{"compound": "Al3Sb", "space_group": "I4/mmm", "method": "PET-OMat-S (machine-learned potential)", "remark": "without LO-TO splitting", "highest-frequency Γ mode without LO–TO splitting [cm-1]": 209}
{"compound": "GaBN2", "space_group": "P-6m2", "method": "r²SCAN+rVV10", "effective mass of electrons [mₑ]": 0.60}
{"compound": "Ca3Pb", "space_group": "Pm-3m", "system": "+1.6% uniaxial strain along [001], other dimensions held", "method": "PET-OMAD-S (machine-learned potential)", "strain energy per atom [meV per atom]": 1.249, "uniaxial stress (tension positive) [GPa]": 0.793}
{"compound": "CdI2-type HfSe2", "system": "+1% biaxial strain in the (0001) plane, other dimensions held", "method": "PET-OMat-S+D3(BJ) (machine-learned potential)", "strain energy per atom [meV per atom]": 2.316, "average in-plane normal stress (+ tensile, − compressive) [GPa]": 1.465}
{"compound": "Pb2ZrSnO6", "space_group": "P4mm", "method": "r2SCAN meta-GGA", "hole eff. mass (directional harmonic avg.) [mₑ]": 0.697}
{"compound": "La4Hf3O12", "space_group": "R-3", "method": "DFT (PBEsol)", "remark": "doubtful: it includes the strain energy of another functional's geometry", "E_form [eV per atom]": -3.58}
{"compound": "LaNd3Cr4O12", "space_group": "Pm", "method": "PBE+U", "cell volume per atom [Å^3/atom]": 12.1}
{"compound": "TiWN", "space_group": "P3m1", "system": "+1.5% uniaxial strain along [0001]", "method": "DFT (PBE)", "average transverse strain [%]": -0.445}
{"compound": "NaInO2", "space_group": "R-3m", "system": "+2% uniaxial strain along [11-20]", "experiment": "unstrained NaInO2 (rhombohedral delafossite, R-3m): band gap = 3.9 eV (powder, diffuse reflectance spectroscopy)", "method": "DFT (PBE)", "calculated VBM–CBM gap [eV]": 2.02}
{"compound": "GaAl2", "space_group": "C2/c", "system": "at 12 GPa", "method": "DFT (PBEsol)", "longest Al bond length in the first coordination shell [angstrom]": 2.781, "ΔV/V [%]": -11.45}
{"compound": "Lu2ZnS4", "space_group": "Fd-3m", "method": "DFT (PBE)", "bulk modulus K [GPa]": 70}
{"compound": "ZrSnSe4", "system": "two-dimensional structure", "method": "DFT (PBEsol)", "DOS near EF (about ±0.2 eV) [states/eV per atom]": 0.216}
{"compound": "TiSnSi2O8", "space_group": "P3", "system": "at 4.5 GPa", "method": "DFT-LDA", "calculated VBM–CBM gap [eV]": 3.49}
{"compound": "α-Si3N4", "space_group": "P31c", "system": "-2% biaxial strain in the (0001) plane", "method": "PET-MAD-S 1.6 (machine-learned potential)", "strain energy per atom [meV per atom]": 12.67, "average in-plane normal stress (+ tensile, − compressive) [GPa]": -9.909}
{"compound": "LaSbN2I2", "space_group": "Pmm2", "system": "at 4 GPa", "method": "PBE+D3(BJ)", "unit-cell edge length a [angstrom]": 3.786, "unit-cell edge length b [angstrom]": 4.086, "cell parameter along the c axis [angstrom]": 9.384, "volumetric mass density [g/cm³]": 6.206, "mean nearest-neighbour (NN) spacing [angstrom]": 2.469, "minimum first-shell distance around Sb [angstrom]": 2.102}
{"compound": "In2GaTe2Se", "space_group": "Immm", "system": "-3% uniaxial strain along [010]", "method": "PET-MAD-S 1.6 (machine-learned potential)", "strain energy per atom [meV per atom]": 6.635, "uniaxial stress (tension positive) [GPa]": -2.726}
{"compound": "Pt2Si3", "space_group": "P6_3/mmc", "method": "DFT-LDA", "remark": "doubtful", "DOS near EF (about ±0.2 eV) [states/eV per atom]": 0.297}
{"compound": "LiMgGa2", "space_group": "P2/m", "method": "DFT (PBEsol)", "cell volume per atom [Å^3/atom]": 16.8}
{"compound": "beta-Ge3N4", "system": "-0.5% biaxial strain in the (0001) plane", "method": "PET-OMAD-S (machine-learned potential)", "cell volume per atom [Å^3/atom]": 12.3}
{"compound": "K3LaCl6", "space_group": "Fm-3m", "method": "SevenNet-0 (machine-learned potential)", "E_form [eV per atom]": -2.16}
{"compound": "Pb2MgMoO6", "space_group": "I4/m", "system": "-3% biaxial strain in the (001) plane", "method": "DFT (PBE)", "cell volume per atom [Å^3/atom]": 12.6}
{"compound": "AlCu2InO4", "space_group": "P-3m1", "system": "on the lattice of ScCu2InO4", "method": "DFT (PBE)", "mean nearest-neighbour (NN) spacing [angstrom]": 1.950, "mean Al-site bond distance (CN = 6) [angstrom]": 2.100}
{"compound": "1T-SnSe2", "space_group": "P-3m1", "system": "-1.5% biaxial strain in the (0001) plane", "experiment": "unstrained SnSe2 (P-3m1): volume = 25.73 Å³/atom (diffraction)", "method": "MACE-MPA-0+D3(BJ) (machine-learned potential)", "cell volume per atom [Å^3/atom]": 25.2}
{"compound": "EuPd2Ge2", "space_group": "P4/nmm", "system": "+0.75% biaxial strain in the (110) plane", "method": "DFT (PBE)", "calculated VBM–CBM gap [eV]": 0.00}